Task: estimate the GAM result for tetragonal Pb$_{3}$SnSeTe$_{3}$ (space group P4/mmm) (biaxial ε$_{∥}$ = +3%, (001) plane).
Answer: V/N 38.6 A^3/atom

Task: estimate the SevenNet-0+D3(BJ) (machine-learned potential) result for laitakarite (Bi4Se3) (space group R-3m) (+2% biaxial strain in the (0001) plane).
Answer: V/N 30.2 A^3/atom
In experiments on unstrained Bi4Se3 (R-3m), the volume is 30.08 Å³/atom (diffraction).

Task: estimate the vdW-DF3-opt1 result for tetragonal BaCuInSi$_{2}$ (space group I$\bar{4}$m2).
Answer: V/N 21.3 A^3/atom

Task: estimate the r2SCAN result for cubic MgHfF$_{6}$ (space group Fm$\bar{3}$m).
Answer: V/N 15.7 A^3/atom

Q: What does PET-OMat-S (machine-learned potential) give for tetragonal MoNi (space group P4/mmm)?
A: The V/N is 13.1 A^3/atom.

Task: estimate the PBEsol result for tetragonal Li$_{2}$RaGeSe$_{4}$ (space group I$\bar{4}$2m).
Answer: V/N 25.9 A^3/atom

Q: What does MACE-MPA-0 (machine-learned potential) give for tetragonal LaIr$_{2}$Ga$_{2}$ (space group I4/mmm)?
A: The V/N is 19.2 A^3/atom.

Task: estimate the PET-OMat-S (machine-learned potential) result for orthorhombic ordered Hf$_{0.5}$Ti$_{0.5}$Ir (space group Imma).
Answer: V/N 16.4 A^3/atom